1. Zr4NbAu3 [P4/mmm]: DFT (r2SCAN) a 3.311 angstrom, c-axis lattice parameter 14.56 angstrom
2. trigonal HfZrCSb [P-3m1]: DFT (r2SCAN) a 3.440 angstrom, c-axis lattice parameter 13.80 angstrom, theoretical density 9.470 g/cm³, average nearest-neighbor distance 2.488 angstrom, shortest interatomic distance d_min 2.316 angstrom
3. rhombohedral CsLaTe2 [R-3m], P replacing Te, 1 in 14: DFT (r2SCAN) a 4.735 angstrom, c-axis lattice parameter 26.75 angstrom, average distance from the impurity site to the 3 nearest atoms 2.911 angstrom, volumetric strain based on volume per atom -1.472 %
4. D019 Ni3In, Sb replacing In, 1 in 6: DFT (r2SCAN) a 5.275 angstrom, c-axis lattice parameter 4.185 angstrom, average distance from the impurity site to the 12 nearest atoms 2.623 angstrom, volumetric strain based on volume per atom -0.427 %
5. ScBiTe3, 2D sheet: hybrid DFT (HSE06) a 4.270 angstrom, vertical distance between the top and bottom atoms 7.145 angstrom
6. orthorhombic Mg6S5Te [C222]: hybrid DFT (HSE06) a 5.815 angstrom, length of lattice vector b 17.26 angstrom, c-axis lattice parameter 5.804 angstrom, theoretical density 2.473 g/cm³, average nearest-neighbor distance 2.485 angstrom, mean separation ⟨d⟩ between tellurium and its 4 closest neighbors 2.715 angstrom
7. CdZnSe2 [Pmn21]: hybrid DFT (HSE06) a 4.166 angstrom, length of lattice vector b 7.306 angstrom, c-axis lattice parameter 6.812 angstrom, theoretical density 5.377 g/cm³, average nearest-neighbor distance 2.513 angstrom, shortest interatomic distance d_min 2.462 angstrom
8. CuSiO3 [Pmma], Li substituting for Cu, 1 in 8: r2SCAN+rVV10 (remark: not the ground state) a 8.510 angstrom, length of lattice vector b 2.816 angstrom, c-axis lattice parameter 4.614 angstrom, average distance from the impurity site to the 4 nearest atoms 1.909 angstrom, volumetric strain based on volume per atom -1.289 %
9. InAl3P2As2 [P3m1], Te substituting for P (next to 1 Al and 3 In), 1 in 18: DFT (r2SCAN) a 4.022 angstrom, c-axis lattice parameter 13.23 angstrom, average distance from the impurity site to the 4 nearest atoms 2.756 angstrom, volumetric strain based on volume per atom 0.904 %
10. Ge3SiC4 [Cm]: DFT-PBEsol a 6.516 angstrom, length of lattice vector b 6.509 angstrom, c-axis lattice parameter 5.471 angstrom, theoretical density 5.136 g/cm³, average nearest-neighbor distance 1.783 angstrom, lattice angle β of the conventional cell 125.0 degrees
11. Hf3ZrBi2P2 [P3m1]: DFT (r2SCAN) a 3.844 angstrom, c-axis lattice parameter 13.40 angstrom
12. ThSi2-type YSi2 [I4_1/amd], Pd replacing Si, 1 in 20: DFT (r2SCAN) a 4.069 angstrom, c-axis lattice parameter 13.91 angstrom, average distance from the impurity site to the 3 nearest atoms 2.306 angstrom, volumetric strain based on volume per atom 0.121 %
13. PdF3 [P321]: DFT (r2SCAN) a 5.495 angstrom, c-axis lattice parameter 7.033 angstrom; vs measured: a = 5.05, c = 7.08 Å (diffraction)
14. rhombohedral Mn3CoSi4 [R3], Fe replacing Co, 1 in 4: DFT (r2SCAN) a 6.399 angstrom, c-axis lattice parameter 7.795 angstrom, average distance from the impurity site to the 13 nearest atoms 2.592 angstrom, volumetric strain based on volume per atom 0.182 %
15. AgCu3Al3 [R3m], Sn substituting for Al (next to 3 Ag and 9 Al), 16.7% Sn: DFT (r2SCAN) a 2.830 angstrom, c-axis lattice parameter 45.92 angstrom, average distance from the impurity site to the 12 nearest atoms 3.138 angstrom, volumetric strain based on volume per atom 6.752 %
16. tetragonal ZnAl2Te4 [P-42m], Ga replacing Zn, 1 in 4: DFT (r2SCAN) a 5.954 angstrom, c-axis lattice parameter 6.165 angstrom, average distance from the impurity site to the 4 nearest atoms 2.798 angstrom, volumetric strain based on volume per atom 1.361 %
17. stibnite Sb2S3 [Pnma], Zn replacing Sb (5-fold site), 1 in 16: r2SCAN+D3(BJ) a 11.51 angstrom, length of lattice vector b 3.786 angstrom, c-axis lattice parameter 11.15 angstrom, average distance from the impurity site to the 5 nearest atoms 2.504 angstrom, volumetric strain based on volume per atom -1.264 %
18. monoclinic Sc3Cu2Al7 [C2/m], Ge replacing Al (6-fold site), 1 in 21: DFT (r2SCAN) a 9.181 angstrom, length of lattice vector b 5.301 angstrom, c-axis lattice parameter 8.790 angstrom, average distance from the impurity site to the 6 nearest atoms 2.674 angstrom, volumetric strain based on volume per atom -0.289 %
19. monoclinic RhGaSe3 [P2_1/m]: HSE06+D3 a 6.295 angstrom, length of lattice vector b 3.738 angstrom, c-axis lattice parameter 9.852 angstrom, theoretical density 5.928 g/cm³, average nearest-neighbor distance 2.410 angstrom, lattice angle β of the conventional cell 98.27 degrees
20. AlB2-type NbB2, Mg replacing Nb, 1 in 8: DFT-PBEsol a 3.085 angstrom, c-axis lattice parameter 3.304 angstrom, average distance from the impurity site to the 12 nearest atoms 2.420 angstrom, volumetric strain based on volume per atom -0.165 %
21. BaSn2O3 [Imma]: DFT (r2SCAN) a 6.204 angstrom, length of lattice vector b 8.115 angstrom, c-axis lattice parameter 10.25 angstrom, theoretical density 5.442 g/cm³, average nearest-neighbor distance 2.185 angstrom, shortest interatomic distance d_min 2.070 angstrom
22. tetragonal LiCuIn2Se4 [I-42m], Sn replacing In, 1 in 8: DFT (r2SCAN) a 5.909 angstrom, c-axis lattice parameter 11.70 angstrom, average distance from the impurity site to the 4 nearest atoms 2.709 angstrom, volumetric strain based on volume per atom 0.996 %
23. Sn3PtS5Se3 [Pm], Cl substituting for S (site 1 of 5), 1 in 10: r2SCAN+D3(BJ) a 6.402 angstrom, length of lattice vector b 3.726 angstrom, c-axis lattice parameter 11.84 angstrom, average distance from the impurity site to the 3 nearest atoms 2.753 angstrom, volumetric strain based on volume per atom 0.907 %
24. trigonal YSc2N3 [P-3m1]: DFT (r2SCAN) a 3.284 angstrom, c-axis lattice parameter 8.042 angstrom
25. La8GeSe4S3 [R-3m]: DFT (r2SCAN) a 8.527 angstrom, c-axis lattice parameter 21.15 angstrom
26. antiperovskite Sc3InN: DFT (r2SCAN) a 4.463 angstrom; vs measured: a = 4.45 Å (powder)
27. Nb5Se4 [I4/m], Sn substituting for Nb (12-fold site), 1 in 15: DFT (r2SCAN) a 10.08 angstrom, c-axis lattice parameter 3.370 angstrom, average distance from the impurity site to the 12 nearest atoms 2.974 angstrom, volumetric strain based on volume per atom 0.383 %
28. L12 VPd3: DFT-PBEsol a 3.838 angstrom
29. monoclinic SnSbTe3 [P2_1/m], P replacing Sb, 1 in 8: r2SCAN+rVV10 a 7.252 angstrom, length of lattice vector b 4.219 angstrom, c-axis lattice parameter 10.50 angstrom, average distance from the impurity site to the 6 nearest atoms 2.951 angstrom, volumetric strain based on volume per atom -0.997 %
30. rhombohedral PuGa3, Sn replacing Ga (site 2 of 2), 1 in 24: DFT-PBEsol a 6.038 angstrom, c-axis lattice parameter 28.34 angstrom, average distance from the impurity site to the 12 nearest atoms 2.999 angstrom, volumetric strain based on volume per atom 1.458 %
31. hcp Ru, substitutional Ag, 6.25% Ag: DFT (r2SCAN) a 2.712 angstrom, c-axis lattice parameter 4.296 angstrom, average distance from the impurity site to the 12 nearest atoms 2.728 angstrom, volumetric strain based on volume per atom 1.480 %
32. triclinic TiNb4WC4 [P-1], Sc replacing Ti, 1 in 4: DFT (r2SCAN) a 3.137 angstrom, length of lattice vector b 5.434 angstrom, c-axis lattice parameter 7.611 angstrom, average distance from the impurity site to the 6 nearest atoms 2.256 angstrom, volumetric strain based on volume per atom 0.760 %